{"formula": "Sn2NbVO8F2", "sg": "Cm", "xc": "r²SCAN", "remark": "doubtful", "average electron effective mass [m_e]": 3.88}
{"formula": "Nb₃Rh", "sg": "Cmcm", "xc": "HSE", "density of states N(E) averaged over approximately E_F ± 0.2 eV [states/eV per atom]": 0.433}
{"formula": "Al₂C₂CrNb₃", "sg": "P3m1", "xc": "rMGGAC", "density of states N(E) averaged over approximately E_F ± 0.2 eV [states/eV per atom]": 0.385}
{"formula": "CrNi2Ga", "sg": "P4/mmm", "xc": "GGA-PBEsol", "lowest optical phonon frequency at Γ (imaginary shown as negative) [1/cm]": 165.2}
{"formula": "BaCuZn₂", "sg": "R-3m", "xc": "r²SCAN", "density of states N(E) averaged over approximately E_F ± 0.2 eV [states/eV per atom]": 0.619, "average v_F [10⁵ m/s]": 5.276, "energy per atom referenced to the Cmcm structure [meV/atom]": 17.85}
{"formula": "LiMoO₄Rb", "sg": "P6₃", "xc": "AM05", "formation energy [eV/atom]": -2.18}
{"formula": "FeIr₃Pd₃", "sg": "Cm", "xc": "HSE", "remark": "not the ground state; doubtful: it includes the strain energy of another functional's geometry", "formation energy [eV/atom]": 0.00}
{"formula": "Cd₂MgSe₄Zn", "sg": "P-42m", "xc": "r²SCAN", "Debye characteristic temperature from elastic data [K]": 217.3}
{"formula": "PtS₆Se₂Zr₃", "sg": "R-3m", "xc": "PET-OMat-S (machine-learned potential)", "volume [Å^3/atom]": 23.5}
{"formula": "ordered Cd₀.₃₇₅Zn₀.₆₂₅Te", "sg": "R3m", "case": "at 3 GPa", "xc": "GGA-PBEsol", "volume [Å^3/atom]": 28.6}
{"formula": "chalcopyrite CdSiAs2", "sg": "I-42d", "case": "-0.75% biaxial strain in the (100) plane", "measured": "unstrained CdSiAs2 (I-42d): band gap 1.6 eV", "xc": "vdW-DF2", "calculated minimum direct band gap [eV]": 0.469}
{"formula": "Ba₂CdS₃", "sg": "Pnma", "measured": "volume 27.77 Å³/atom (diffraction)", "xc": "r2SCAN+rVV10", "volume [Å^3/atom]": 28.1}
{"formula": "Al₄CuNiRh₆", "sg": "I4/mmm", "case": "+2.4% biaxial strain in the (001) plane", "xc": "PBEsol+DMFT", "calculated energy gap [eV]": 0.00}
{"formula": "BN", "sg": "Fmm2", "case": "+4.5% shear strain between [100] and [010]", "measured": "unstrained BN (phase not stated): band gap 6.4 eV (300 K, indirect)", "xc": "N12-SX", "calculated energy gap [eV]": 4.74}
{"formula": "rock-salt PSc", "sg": "Fm-3m", "xc": "r²SCAN", "remark": "without LO-TO splitting", "highest phonon wavenumber at q = 0 (without LO–TO splitting) [1/cm]": 301}
{"formula": "L10 NiPt", "sg": "P4/mmm", "case": "+1.2% biaxial strain in the (100) plane", "measured": "unstrained Ni0.5Pt0.5 (alloy, Fm-3m): ordered moment 0.28 μB (for Ni, magnetic diffuse neutron scattering)", "xc": "DFT-LDA", "density of states N(E) averaged over approximately E_F ± 0.2 eV [states/eV per atom]": 1.933, "average v_F [10⁵ m/s]": 2.816, "maximum spin magnetic moment on a single atom [μ_B]": 0.000, "spin polarization P close to the Fermi level [%]": -30.77}
{"formula": "CaO₃Zr", "sg": "P4/mbm", "measured": "CaO3Zr (Pm-3m): volume 12.99 Å³/atom (diffraction)", "xc": "MACE-MPA-0 (machine-learned potential)", "volume [Å^3/atom]": 13.7}
{"formula": "Cl₃GeRb", "sg": "Cmcm", "measured": "Cl3GeRb (P21/m): volume 30.86 Å³/atom (diffraction)", "xc": "PET-MAD-S 1.6 (machine-learned potential)", "volume [Å^3/atom]": 27.8}
{"formula": "CS₁₄", "sg": "R-3m", "case": "at 1.5 GPa", "xc": "r2SCAN+D3(BJ)", "directionally averaged hole effective mass (harmonic mean) [m_e]": 2.466}
{"formula": "Cr₃Ir", "sg": "Pm-3n", "measured": "band gap 0 eV (a metal, no gap)", "xc": "GGA-PBEsol", "calculated energy gap [eV]": 0.00}
{"formula": "HgSeTe₄Zn₄", "sg": "I4mm", "xc": "r²SCAN", "calculated density [g cm⁻³]": 6.903, "average nearest-neighbor distance ⟨d_NN⟩ [Å]": 2.646, "cell length a [Å]": 3.884, "c [Å]": 33.54, "mean distance d_avg of the 6 nearest atoms from the Zn site [Å]": 2.948}
{"formula": "Os2Co3Ge", "sg": "P-3m1", "case": "on the lattice of Fe2Co3Ge", "xc": "GGA-PBEsol", "density of states N(E) averaged over approximately E_F ± 0.2 eV [states/eV per atom]": 1.175, "maximum spin magnetic moment on a single atom [μ_B]": 0.055}
{"formula": "Ba₂Cl₂PTl", "sg": "P-6m2", "case": "+3% biaxial strain in the (0001) plane", "xc": "r²SCAN", "volume [Å^3/atom]": 36.3}
{"formula": "Mo2TiN", "sg": "P63/mmc", "xc": "vdW-DF-cx", "remark": "doubtful: it includes the strain energy of another functional's geometry", "formation energy [eV/atom]": -0.31}
{"formula": "Al₄Co₃Cu", "sg": "P2/m", "case": "+1.2% uniaxial strain along [001]", "xc": "r²SCAN", "cell length a [Å]": 4.065, "b lattice parameter [Å]": 2.787, "c [Å]": 8.517, "calculated density [g cm⁻³]": 6.059, "average nearest-neighbor distance ⟨d_NN⟩ [Å]": 2.441, "distance from cobalt to the closest atom in its first coordination shell [Å]": 2.406}
{"formula": "Co2RhNi2Al5", "sg": "Amm2", "xc": "TM", "density of states N(E) averaged over approximately E_F ± 0.2 eV [states/eV per atom]": 0.523}
{"formula": "CuO₄Sn₃", "sg": "I4mm", "xc": "rVV10", "remark": "not the ground state", "formation energy [eV/atom]": -1.19}
{"formula": "Al₂CdO₄", "sg": "Imma", "case": "+4.5% biaxial strain in the (001) plane", "xc": "HSE", "average electron effective mass [m_e]": 0.31}
{"formula": "CoNiSb₄V₂", "sg": "P-3m1", "case": "-1.5% biaxial strain in the (0001) plane", "xc": "r²SCAN", "density of states N(E) averaged over approximately E_F ± 0.2 eV [states/eV per atom]": 0.697, "E(ε) − E(0) [meV/atom]": 3.722, "mean in-plane stress σ_∥ (positive = tensile) [GPa]": -2.227}
{"formula": "ordered Ta₀.₅Nb₀.₅Ir₃", "sg": "P-6m2", "case": "+3% biaxial strain in the (0001) plane", "xc": "GGA-PBEsol", "density of states N(E) averaged over approximately E_F ± 0.2 eV [states/eV per atom]": 0.407, "E(ε) − E(0) [meV/atom]": 54.38, "mean in-plane stress σ_∥ (positive = tensile) [GPa]": 18.45}
{"formula": "Ga₆O₁₂SSr₄", "sg": "I-43m", "xc": "DD-r2SCANH", "calculated minimum direct band gap [eV]": 5.248, "median photon energy of the optical transitions [eV]": 11.94}
{"formula": "CrAl", "sg": "Pm-3m", "xc": "GGA-PBEsol", "remark": "not the ground state", "Debye characteristic temperature from elastic data [K]": 620.2}